DFT results

Q: What does r²SCAN+rVV10 shifted to the HSE06 gap give for K2Dy2NpSe6 [#12] (remark: 4f levels left out)?
A: The calculated absorption edge offset above Eg is 0.29 eV, the photon energy hν at the 10 per micron onset of direct absorption is 3.14 eV, the direct contribution to the absorption coefficient at 589 nm is 0.00 per μm and the theoretical maximum power conversion efficiency of a 0.5 μm thick solar cell from direct absorption is 8.1 %.

Task: estimate the DFT-r2SCAN result for Zn3Al24O40 [#8].
Answer: orbital-resolved DOS at EF for Zn 3d (eV⁻¹ per Zn atom) 0.15, orbital-resolved DOS at EF for Al 3p (eV⁻¹ per Al atom) 0.002 and orbital-resolved DOS at EF for O 2p (eV⁻¹ per O atom) 0.21

Q: What does DFT-r2SCAN give for MgZrAgIn [#47]?
A: The ρλ along the worst axis is 20.7 ×10⁻¹⁶ Ω m².

Q: What does r²SCAN+rVV10 give for TaIrSe4 [#31]?
A: The mean Ir Bader volume is 16.7 Å³, the mean Ta Bader volume is 12.7 Å³ and the mean Se Bader volume is 25.5 Å³.

Task: estimate the r²SCAN+rVV10 shifted to the HSE06 gap result for ordered Rb1.5K0.5MgCl4 [#164].
Answer: static index of refraction (electronic only) 1.55, high-frequency relative permittivity 2.40, refractive index at 589 nm 1.57, Δn (long-wavelength limit) 0.022, refractive-index anisotropy at 589 nm 0.023 and Vd 50

Task: estimate the DFT-r2SCAN result for Y2IrPtC [#123].
Answer: EFG Vzz (Y) -12.4 ×10²¹ V/m², (Vxx − Vyy)/Vzz at the Y site 0.43, EFG Vzz (C) -3.70 ×10²¹ V/m² and (Vxx − Vyy)/Vzz at the C site 0.00

Task: estimate the r²SCAN shifted to the HSE06 gap result for Rb2Zn(N3)4 [#29].
Answer: photon energy hν at the 1 per micron onset of direct absorption 5.27 eV, calculated absorption edge offset above Eg 0.01 eV, photon energy hν at the 10 per micron onset of direct absorption 5.48 eV, direct contribution to the absorption coefficient at 589 nm 0.00 per μm and theoretical maximum power conversion efficiency of a 0.5 μm thick solar cell from direct absorption 0.0 %

Task: estimate the DFT-HSE06 result for ordered Ba0.5Ca0.5Te2 [#125].
Answer: calculated direct gap Eg^dir 1.55 eV, calculated E_gap with SO coupling 0.79 eV and calculated lowest direct bandgap including spin-orbit interaction 1.48 eV

Task: estimate the r²SCAN+U result for YNp2O6 [P-1].
Answer: absolute difference between majority- and minority-spin VBM energies 1.44 eV and conduction band edge splitting ΔEc between spin channels 0.93 eV

Q: What does r²SCAN+U give for RbInUBr6 [#163]?
A: The volume is 42 Å^3/atom.

Task: estimate the r²SCAN+rVV10 result for C16H23N3O6 [#1].
Answer: volume 8 Å^3/atom
Experiment gives it a volume of 8.83 Å³/atom (120 K, diffraction).

Q: What does r²SCAN+rVV10 give for MoP2O8 [#18]?
A: The intralayer electron effective mass is 4.3 m_0, the conduction-band density-of-states effective mass is 11 m_0, the effective DOS Nc (T = 300 K) is 8.6e+20 cm^-3, the energy difference between the first and second conduction bands is 0.00 eV, the in-plane hole effective mass is 48 m_0 and the mh* (DOS) is 20 m_0.

Q: What does DFT-r2SCAN give for FeAl [#11]?
A: The net magnetic moment μ is 0.0 Bohr magnetons per atom.

Task: estimate the DFT-r2SCAN result for Sc3MnGa2 [#65].
Answer: absorptive part of the interband relative permittivity at 0.5 eV 24, absorptive part of the interband relative permittivity at 0.75 eV 17, absorptive part of the interband relative permittivity at 1 eV 18, absorptive part of the interband relative permittivity at 1.25 eV 18, absorptive part of the interband relative permittivity at 1.5 eV 19 and absorptive part of the interband relative permittivity at 2 eV 18

Q: What does DFT-r2SCAN give for CmZn3As3 [R-3]?
A: The formation enthalpy is -0.6 eV/atom.

Task: estimate the r²SCAN+rVV10 shifted to the HSE06 gap result for KHgScCl6 [P-31c].
Answer: static index of refraction (electronic only) 1.79, high-frequency relative permittivity 3.20, refractive index at 589 nm 1.83, Δn (long-wavelength limit) 0.044, refractive-index anisotropy at 589 nm 0.054 and Vd 25